Computed values

At the HSEsol level, α′-Ag3In [Pm-3m] (remark: without LO-TO splitting) shows a highest zone-center phonon frequency of 157 cm-1.

According to DFT-PBEsol, the potassium sodium silver fluoride K2NaAgF6 [No. 225] (remark: doubtful: a missing or small moment may come from starting with too little spin, or none) has a lowest optical phonon at the zone centre (negative if imaginary) of -72.82 cm⁻¹.

According to DFT-PBEsol, Ti6AgSn2 [P-62m] (remark: without LO-TO splitting) has a highest zone-center phonon frequency of 273 cm-1.

According to PET-OMat-S (machine-learned potential), the Ni-Cu-Sn compound NiCu2Sn2 [No. 187] (remark: without LO-TO splitting) has a highest zone-center phonon frequency of 234 cm-1.

At the MACE-MPA-0 (machine-learned potential) level, Nb2Os [P-3m1] shows an elastic constant C44 of 91.19 GPa, a Poisson's ratio (Hill average) of 0.364, a longitudinal speed of sound in a polycrystal of 5.555 km/s, a transverse speed of sound in a polycrystal of 2.568 km/s and an elastic Debye temperature of 336.6 K.

According to HSEsol, Cd5SSe3Te [No. 160] has a computed band gap of 0.75 eV.

At the SevenNet-0 (machine-learned potential) level, the Sr-Ca-Au-Ga compound SrCaAu2Ga2 [No. 164] (-0.75% [1-100] uniaxial strain) (remark: without LO-TO splitting) shows a highest zone-center phonon frequency of 177 cm-1.

At the GW (G₀W₀@HSE06) level, the aluminum arsenide AlAs ((110) biaxial strain, ε∥ = +1.5%, ε⊥ = 0) shows a computed band gap of 2.29 eV. Experimentally, unstrained AlAs (zinc blende, F-43m) has a band gap of 2.1 eV (photoresponse of surface barrier contact).

According to N12, the scandium copper phosphide Sc6CuP2 [No. 189] (remark: doubtful) has a formation energy of -0.68 eV/atom.

At the HISS level, the silver mercury tin sulfide Ag2HgSnS4 [No. 121] (-1% [001] uniaxial strain) shows a volume of 24.5 Å³/atom.

At the GFN1-xTB (tight binding) level, the tin silicide SnSi2 [No. 74] (biaxially strained by -2.25% in the (001) plane) shows an energy relative to the unstrained cell of 7.062 meV/atom and a mean in-plane stress, positive in tension of -1.958 GPa.

According to MACE-MPA-0 (machine-learned potential), the Hf-Au compound HfAu4 [No. 87] has a volume of 18.2 Å³/atom.